{"formula": "1T-SnSe2", "experimental value": "a = 3.807, c = 6.128 Å (diffraction), density 6.01 g/cm³ (trigonal)", "xc": "r²SCAN+D3(BJ)", "length of lattice vector a [Å]": 3.825, "c [Å]": 6.228, "mass density [g/cc]": 5.823, "mean nearest-neighbour distance [Å]": 2.712, "Se–neighbour distance averaged over the 3 closest atoms [Å]": 2.712}
{"formula": "Heusler Ni2MnSn", "sg": "Fm-3m", "case": "(110) surface, 6.3 Å film", "xc": "DFT (PBEsol)", "work function [eV]": 4.58}
{"formula": "rhombohedral Be3ZnSSe3", "sg": "R3m", "xc": "r²SCAN+rVV10", "direction-averaged hole mass mh (harmonic mean) [mₑ]": 0.410}
{"formula": "beta-Si3N4", "sg": "P6_3/m", "case": "C dopant on a N site (site 1 of 2), 1 out of 16", "experimental value": "undoped Si3N4 (amorphous): band gap 5.0 eV (approximate value)", "xc": "HSE06@PBE", "theoretical largest energy gap near the Fermi level [eV]": 2.427, "theoretical occupied-unoccupied gap [eV]": 1.716, "M_tot per cell [Bohr magnetons]": 1, "highest spin moment of any atom [Bohr magnetons]": 0.228}
{"formula": "rhombohedral ordered Ge1.5Si1.5N4", "sg": "R-3m", "case": "neutral Si on the Ge site (4-fold site), supercell size: 28 atoms", "xc": "DFT (PBE)", "mean outward relaxation of the nearest neighbours around the defect [Å]": -0.073, "maximum change in position of a host atom [Å]": 0.085}
{"formula": "monoclinic ordered Mg0.5Zn0.5O", "sg": "P2", "case": "Ga dopant on a Zn site (site 3 of 4), 12.5% Ga-doped", "experimental value": "Mg0.5Zn0.5O (alloy): band gap 4.5 eV (film, metastable solid solution)", "xc": "DFT (PBEsol)", "theoretical largest energy gap near the Fermi level [eV]": 1.520, "theoretical occupied-unoccupied gap [eV]": 0.000}
{"formula": "hexagonal ordered Si0.5Sn0.5", "sg": "P6_3/mmc", "xc": "DFT (PBEsol)", "density of states N(E) averaged over approximately EF ± 0.2 eV [states/eV per atom]": 0.500}
{"formula": "monoclinic ordered Sc0.5In0.5N", "sg": "C2/m", "xc": "DFT (PBEsol)", "formation enthalpy [eV/atom]": -0.94}
{"formula": "orthorhombic ScAlCS", "sg": "Pmm2", "case": "neutral Sc vacancy, supercell size: 32 atoms", "xc": "DFT (PBEsol)", "M_tot per cell [Bohr magnetons]": 0.998, "highest spin moment of any atom [Bohr magnetons]": 0.192}
{"formula": "monoclinic HfSnS2Se2", "sg": "Pm", "case": "2D slab, layer number N = 1", "xc": "rev-vdW-DF2", "remark": "doubtful", "work function [eV]": 5.98}
{"formula": "(001)-oriented cubic WAl12 surface", "sg": "Im-3", "case": "7.6 Å thick film", "xc": "DFT (PBE)", "work function [eV]": 4.06}
{"formula": "CdCl2-type CoCl2", "sg": "R-3m", "case": "2D slab, 3L", "xc": "HSE03", "highest spin moment of any atom [Bohr magnetons]": 2.686}
{"formula": "tetragonal ordered CdSe0.5Te0.5", "sg": "P-4m2", "case": "As dopant on a Se site, 1 out of 8", "xc": "DFT-LDA", "remark": "doubtful", "M_tot per cell [Bohr magnetons]": 0.201, "highest spin moment of any atom [Bohr magnetons]": 0.052}
{"formula": "cubic ordered Si0.375Ge0.625", "sg": "P-43m", "case": "neutral interstitial Si, Si-rich limit, 32-atom supercell", "xc": "r2SCAN meta-GGA", "E_form [eV]": 4.61}
{"formula": "AlB3N4", "sg": "Pm", "case": "neutral B vacancy (site 1 of 3), 32-atom cell", "xc": "rev-vdW-DF2", "remark": "doubtful: the moment doesn't fit the electron count, so bands are partly filled on this k-mesh", "M_tot per cell [Bohr magnetons]": 2.871, "highest spin moment of any atom [Bohr magnetons]": 0.381}
{"formula": "monoclinic Cd3S2Se", "sg": "Cm", "xc": "PBEsol0", "theoretical largest energy gap near the Fermi level [eV]": 2.643, "theoretical occupied-unoccupied gap [eV]": 2.643}
{"formula": "Al3NP2", "sg": "C222", "case": "neutral P interstitial, 24-atom cell, from the pure elements", "xc": "DFT (PBEsol)", "E_form [eV]": 2.24}
{"formula": "(100)-oriented orthorhombic ordered Mg0.2Cd0.2Hg0.6S surface", "sg": "Imm2", "case": "8.3 Å thick film", "xc": "r²SCAN+D4", "theoretical VBM–CBM gap [eV]": 1.44}
{"formula": "trigonal Hf2TiCN2", "sg": "P3m1", "case": "neutral Hf vacancy (next to 6 N), supercell size: 24 atoms", "xc": "r2SCAN meta-GGA", "mean outward relaxation of the nearest neighbours around the defect [Å]": 0.116, "maximum change in position of a host atom [Å]": 0.121}
{"formula": "rhombohedral ordered Mg0.6Zn0.4O", "sg": "R-3m", "case": "neutral Mg vacancy (site 1 of 2), supercell size: 40 atoms", "xc": "PBE0", "remark": "doubtful", "theoretical largest energy gap near the Fermi level [eV]": 3.508, "M_tot per cell [Bohr magnetons]": 2}
{"formula": "HfS3", "sg": "P21/m", "case": "sheet, 2 layers", "xc": "DFT-LDA", "CBM depth below vacuum [eV]": 5.18}
{"formula": "monoclinic RuNi7Si4", "sg": "C2/m", "xc": "DFT (PBEsol)", "atomic volume [Å³/atom]": 11.0}
{"formula": "(100)-oriented monoclinic Pt2Pd3 surface", "sg": "C2/m", "case": "4.0 Å thick film", "xc": "MACE-MPA-0 (machine-learned potential)", "surface formation energy [J/m2]": 1.56}
{"formula": "Mg2AgCuAs2", "sg": "P-4m2", "xc": "SevenNet-0 (machine-learned potential)", "remark": "without LO-TO splitting", "highest phonon wavenumber at q = 0 (without LO–TO splitting) [cm⁻¹]": 229}
{"formula": "InGaSb2", "sg": "P3m1", "xc": "PET-OMAD-S (machine-learned potential)", "remark": "without LO-TO splitting", "highest phonon wavenumber at q = 0 (without LO–TO splitting) [cm⁻¹]": 197}
{"formula": "TiNbAlC", "sg": "P-6m2", "xc": "r2SCAN meta-GGA", "density of states N(E) averaged over approximately EF ± 0.4 eV [states/eV per atom]": 0.321}
{"formula": "(11-20)-oriented rhombohedral Pb3CdS4 surface", "sg": "R-3m", "case": "8.2 Å thick film", "xc": "HSE06 hybrid DFT", "theoretical minimum direct energy gap [eV]": 2.268}
{"formula": "Au", "case": "(111) film, about 7 Å thick, with Pd for the outermost Au", "xc": "DFT (PBE)", "remark": "doubtful", "density of states N(E) averaged over approximately EF ± 0.2 eV [states/eV per atom]": 1.246}
{"formula": "monoclinic ordered Ga0.5Al0.5As0.25Sb0.75", "sg": "Cm", "xc": "DFT (PBE)", "direction-averaged hole mass mh (harmonic mean) [mₑ]": 0.109}
{"formula": "orthorhombic HfTaNbC3", "sg": "Imm2", "xc": "r2SCAN meta-GGA", "length of lattice vector a [Å]": 3.196, "unit-cell edge length b [Å]": 4.523, "c [Å]": 9.592, "mass density [g/cc]": 11.70, "mean nearest-neighbour distance [Å]": 2.249, "minimum nearest-neighbour distance [Å]": 2.235}
{"formula": "(001)-oriented rock-salt AgCl surface", "case": "14.0 Å thick film", "xc": "MACE-MPA-0 (machine-learned potential)", "surface formation energy [J/m2]": 0.15}
{"formula": "NbMoSe4", "sg": "Cm", "case": "sheet, 1 layer", "xc": "r²SCAN+D3(BJ)", "mean nearest-neighbour distance [Å]": 2.550, "thickness between the outermost atoms [Å]": 3.355, "length of lattice vector a [Å]": 3.395, "unit-cell edge length b [Å]": 5.878}